Computed values

formula; space group; case; functional; calculated direct band gap [eV]; expt.
Na2CaGeCl6; R3; at 2 GPa; HSEsol; 4.986; -
Ag2HgGeTe4; I-4; -0.75% isotropic strain within the (001) plane; B1WC; 0.500; -
Zr2Pt2GeSn; R3m; -; MGGAC; 1.476; -
ZrGe2C3; Imm2; -; DFT-HSE06; 1.583; -
Sc3In2AlN6; P-3m1; -; HISS; 4.188; -
MgCu2SiSe4; I-42m; -; DFT-PBEsol; 0.775; -
Cd2Zn3S2Se3; Imm2; +1.5% biaxial strain in the (001) plane; DFT-HSE06; 2.039; -
CsScS2O8; P-3m1; -; DFT-r2SCAN; 4.779; -
Sc2YAlO6; R-3; -; DFT (LDA); 4.628; -
platinum monosulfide; P42/mmc; +2% [100] uniaxial strain, lateral dimensions fixed; evGW0@r²SCAN; 1.502; unstrained PtS (P42/mmc): optical gap = 1.4 eV (at an unstated temperature, by diffuse reflectance)
Li3Ti3Ir3SnSi2; Imm2; +2.25% isotropic strain within the (100) plane; LDA (VWN); 0.972; -
tetragonal copper cadmium germanium selenide; -; -3.6% (001) biaxial strain, out-of-plane dimension fixed; GW (G₀W₀@r²SCAN); 0.660; unstrained Cu2CdGeSe4 (tetragonal stannite, I-42m): band gap = 1.2 eV (single crystal, 300 K, optical absorption)